DFT results

orthorhombic TiIrGe(001) surface (No. 62), 3.7 Å film by HSE06 hybrid DFT -> calculated band gap 0.0 eV; vs observed: bulk TiIrGe (Pnma): band gap = 0 eV (a metal, no gap)
monoclinic Cu₅Ge(100) surface (No. 12), 7.6 Å film by HSE06 hybrid DFT -> calculated band gap 0.0 eV
Ti3Nb2C4 (C2/m), (001) surface, 6.5 Å film by N12 -> calculated band gap 0.0 eV
Zr3Pt4As4 (I-42m) by r2SCAN meta-GGA -> calculated band gap 0.6 eV
tetragonal CsK₃Te₂Cl₈I₄ (No. 115) by HSE06 hybrid DFT -> calculated band gap 2.2 eV
monoclinic Na₂Li₂PtO₄ (No. 8) by DFT (PBEsol) (remark: doubtful: a missing or small moment may come from starting with too little spin, or none) -> calculated band gap 0.0 eV
rhombohedral CaZnAsH(112̄0) surface (No. 166), 4.1 Å film by HISS -> calculated band gap 3.0 eV
tetragonal Au₄InSnSb₂(100) surface (No. 139), 5.6 Å film by r2SCAN meta-GGA -> calculated band gap 0.0 eV
monoclinic HfZr₂Se₃Te₃ (No. 8) by HSE06+D3(BJ) -> calculated band gap 0.0 eV
tetragonal CoPd₈ (No. 139) by PBEsol+DMFT -> calculated band gap 0.0 eV
rhombohedral Ta₈CoNi₃Al₁₂ (No. 166) by r2SCAN meta-GGA -> calculated band gap 0.0 eV
rhombohedral V₃Cr₄(112̄0) surface (No. 160), 8.1 Å film by r2SCAN+rVV10 -> calculated band gap 0.0 eV
orthorhombic Ti₅WRu₆ (No. 71) by optB86b-vdW -> calculated band gap 0.0 eV
LiAlSi2O6 (C2/c), (001) surface, 4.9 Å film by HISS -> calculated band gap 5.5 eV
tetragonal CsNaHgTe₂(100) surface (No. 119), 11.9 Å film by DFT (PBEsol) -> calculated band gap 0.6 eV
monoclinic Cd₂Al₈As₇PS₂ (No. 6) by HSE06 hybrid DFT -> calculated band gap 2.2 eV
HfRh3Ge2 (P63/mmc), (10-10) surface, 3.7 Å film by r2SCAN+SOC -> calculated band gap 0.0 eV
cubic NiAlGe(110) surface (No. 216), 3.9 Å film by HSEsol -> calculated band gap 0.0 eV
orthorhombic Sc₃PdO(110) surface (No. 63), 6.4 Å film by HSE06 hybrid DFT -> calculated band gap 0.0 eV
tetragonal Zr₅Fe₄Co(110) surface (No. 123), 8.9 Å film by HSE06 hybrid DFT -> calculated band gap 0.0 eV
VPd3, (111) film, about 11 Å thick, with Ni for the outermost Pd by r2SCAN meta-GGA (remark: doubtful: the cell isn't fully relaxed) -> calculated band gap 0.0 eV
CuZnBi (Cmcm) by vdW-DF2 -> calculated band gap 0.0 eV
SrLa₂Cu₆, thin film exposing the (101̄0) face, about 13 Å thick ({11-20} on the underlying hexagonal axes), with Li for the outermost Cu by HSE06 hybrid DFT -> calculated band gap 0.0 eV
monoclinic KAsF₆ (potassium hexafluoroarsenate) (No. 12) by WC -> calculated band gap 5.9 eV